[r²SCAN] CaAgIn4 in Cmcm, (100) surface: work function = 4.0 eV
[r²SCAN] Sr₂MgWO₆ (strontium magnesium tungstate) in C2/m, no. 12, (311̄) surface: surface energy = 1.2 J/m²
[r²SCAN] S₉Sb₈Se₃ in P1̄, no. 2: electronic permittivity by r2SCAN = 12.04
[r²SCAN] melilite-type Ba₂Ge₂O₇Zn: calculated band gap = 3.8 eV
[r2SCAN+U] Ca8Fe5Al3O20 in P1: volume = 12 Å³ per atom
[r²SCAN] zeta-N₃Ti₄, interstitial C: change of the cell's net moment with one C atom added = 0.00 μB
[a hybrid's calculation of manganese's light (HSE06 ΔSCF on r2SCAN+U's structure, scaled to measurement)] struvite-type TlMgAsO₄·6H₂O: energy of Mn²⁺'s emission = 1.698 eV
[r²SCAN] AlO₆TeY in P3̄1c, no. 163: density = 5.30 g/cm³, energy above competing phases = -14 meV/atom, cohesive energy = 5.60 eV/atom
[r²SCAN] CeFe₂Si₂(105) in I4/mmm, no. 139: surface energy = 1.6 J/m²
[r²SCAN] NiSO₄ (nickel(II) sulfate) in Cmcm, no. 63, (111) surface: surface energy = 0.7 J/m²
[a hydrogen-like model (on r2SCAN+rVV10's band mass)] As₂GeSe₄ in R3̄m, no. 166, Cu at the Ge position (remark: a hydrogen-like estimate): defect's acceptor level, above the valence-band top = 0.00 eV, defect's deepest level, from the nearer band edge = 0.00 eV
[r²SCAN] Au₃Pd₈ in C2/m, no. 12: shear modulus = 44 GPa, Young's modulus = 121 GPa
[r²SCAN] AlFe₃Sc₂ in P6₃/mmc, no. 194: volume = 15 Å³ per atom
[r²SCAN] BaAu in Pnma: bulk modulus = 34 GPa
[r2SCANh] In7Ga24BN32 in P-43m: volume = 12 Å³ per atom
[r²SCAN] FeNi₄(131) in Cmmm, no. 65: surface energy = 2.5 J/m²